DFT results

Task: estimate the DFT-HSE06 result for CaO8S2Sr (space group No. 38).
Answer: theoretical smallest direct band-gap energy E_g,dir 8.30 eV

Task: estimate the DFT-HSE06 result for Be11C4N2 (space group No. 166).
Answer: theoretical smallest direct band-gap energy E_g,dir 2.73 eV

Q: What does DFT-HSE06 give for RbSnBr3 (rubidium tin bromide) (space group No. 62)?
A: The theoretical smallest direct band-gap energy E_g,dir is 1.56 eV and the theoretical band gap including spin-orbit coupling is 1.34 eV.

Task: estimate the r2SCAN+rVV10 result for AcCs2I6K (space group No. 146).
Answer: theoretical smallest direct band-gap energy E_g,dir 4.31 eV

Q: What does DFT-HSE06 give for Be3N2 (beryllium nitride) (space group No. 194)?
A: The theoretical smallest direct band-gap energy E_g,dir is 6.19 eV, the ρ_calc is 2.72 g/cm^3 and the E_hull (compound itself excluded from the hull) is 33 meV/atom.
As measured, it has a density of 2.71 g/cm³ (β, hexagonal, theoretical (X-ray) density). As measured, Be3N2 (Ia-3) has a band gap of 3.8 eV (film, ellipsometry).

Task: estimate the DFT-HSE06 result for Cs2HgPo4Sn (space group No. 21).
Answer: theoretical smallest direct band-gap energy E_g,dir 0.30 eV

Task: estimate the DFT-HSE06 result for GeOS (space group R-3).
Answer: theoretical smallest direct band-gap energy E_g,dir 4.10 eV

Q: What does DFT-HSE06 give for Cs2Te5 (space group No. 63)?
A: The theoretical smallest direct band-gap energy E_g,dir is 1.01 eV.

Task: estimate the r2SCAN+rVV10 result for AgF6K2Zn (space group No. 87).
Answer: theoretical smallest direct band-gap energy E_g,dir 0.79 eV

Q: What does r2SCAN+U give for Cr2O7Si2 (space group No. 12)?
A: The theoretical smallest direct band-gap energy E_g,dir is 3.19 eV.

Task: estimate the DFT-HSE06 result for ZnZrTa2O8 (space group P2).
Answer: theoretical smallest direct band-gap energy E_g,dir 5.46 eV

Task: estimate the DFT-HSE06 result for AgBiTe2 (silver bismuth telluride) (space group No. 166).
Answer: theoretical smallest direct band-gap energy E_g,dir 1.39 eV
In experiments on AgBiTe2 (rocksalt (B1), Fm-3m), the band gap is 0.3 eV.

Task: estimate the DFT-HSE06 result for CuGaI2 (space group I4/mcm).
Answer: theoretical smallest direct band-gap energy E_g,dir 1.11 eV

Q: What does HSEsol give for KLaS2 (potassium lanthanum sulfide) (space group No. 166)?
A: The theoretical smallest direct band-gap energy E_g,dir is 3.68 eV, the ρ_calc is 3.55 g/cm^3 and the E_hull (compound itself excluded from the hull) is -102 meV/atom.

Task: estimate the r2SCAN+D4 result for I3S24Sb (space group No. 160).
Answer: theoretical smallest direct band-gap energy E_g,dir 2.58 eV
Experimentally, it has a band gap of 2.52 eV.

Task: estimate the DFT-HSE06 result for Br3Li6N (space group No. 87).
Answer: theoretical smallest direct band-gap energy E_g,dir 3.58 eV

Task: estimate the HSE06+D3 result for AsI3 (arsenic triiodide) (space group No. 148).
Answer: theoretical smallest direct band-gap energy E_g,dir 2.85 eV, ρ_calc 5.30 g/cm^3 and E_hull (compound itself excluded from the hull) -75 meV/atom
Measurements on it find a density of 4.73 g/cm³ (hexagonal, 298 K).

Task: estimate the DFT-HSE06 result for Ca2HP (space group No. 166).
Answer: theoretical smallest direct band-gap energy E_g,dir 2.12 eV

Task: estimate the DFT-HSE06 result for AcSn2Br7 (space group P21/m).
Answer: theoretical smallest direct band-gap energy E_g,dir 2.94 eV

Q: What does DFT-HSE06 give for Cs3F4S2Sb (space group No. 1)?
A: The theoretical smallest direct band-gap energy E_g,dir is 2.53 eV.

Q: What does DFT-HSE06 give for AlBCaO4 (space group No. 82)?
A: The theoretical smallest direct band-gap energy E_g,dir is 7.39 eV.

Q: What does r2SCAN+rVV10 give for rhombohedral BiI3 (space group R-3) (no spin)?
A: The theoretical smallest direct band-gap energy E_g,dir is 2.74 eV.
In the lab, BiI3 (R-3) shows a smallest direct gap of 1.96 eV (single crystal, spectroscopic ellipsometry).

Q: What does r2SCAN+rVV10 give for Ba2SbBSe5 (space group P-1)?
A: The theoretical smallest direct band-gap energy E_g,dir is 1.72 eV.

Q: What does DFT-HSE06 give for Na4Ag3Cl7 (space group I4/mmm)?
A: The theoretical smallest direct band-gap energy E_g,dir is 4.54 eV.

Task: estimate the DFT-HSE06 result for I5PtTl2 (space group No. 10).
Answer: theoretical smallest direct band-gap energy E_g,dir 1.34 eV

Q: What does HSEsol give for AsISr2 (space group No. 166)?
A: The theoretical smallest direct band-gap energy E_g,dir is 2.22 eV, the theoretical band gap including spin-orbit coupling is 1.96 eV, the ρ_calc is 4.48 g/cm^3 and the E_hull (compound itself excluded from the hull) is -51 meV/atom.

Q: What does DFT-HSE06 give for 2H-molybdenum diselenide?
A: The theoretical smallest direct band-gap energy E_g,dir is 1.72 eV.
When MoSe2 (P63/mmc) is measured, the smallest direct gap is 1.54 eV (spectroscopic ellipsometry).

Q: What does HSE06+D3 give for ordered Hg0.8Cd0.2O (space group No. 5)?
A: The theoretical smallest direct band-gap energy E_g,dir is 2.42 eV, the ρ_calc is 10.67 g/cm^3 and the E_hull (compound itself excluded from the hull) is 12 meV/atom.

Q: What does DFT-HSE06 give for NaNH2 (space group P4222)?
A: The theoretical smallest direct band-gap energy E_g,dir is 3.48 eV.

Q: What does r2SCAN+U give for CrF6MgRb2 (space group No. 65)?
A: The theoretical smallest direct band-gap energy E_g,dir is 2.28 eV.

Task: estimate the DFT-HSE06 result for AgBiI6Rb2 (space group No. 147).
Answer: theoretical smallest direct band-gap energy E_g,dir 3.08 eV

Task: estimate the DFT-HSE06 result for Li2BeF4 (FLiBe) (space group No. 227).
Answer: theoretical smallest direct band-gap energy E_g,dir 11.62 eV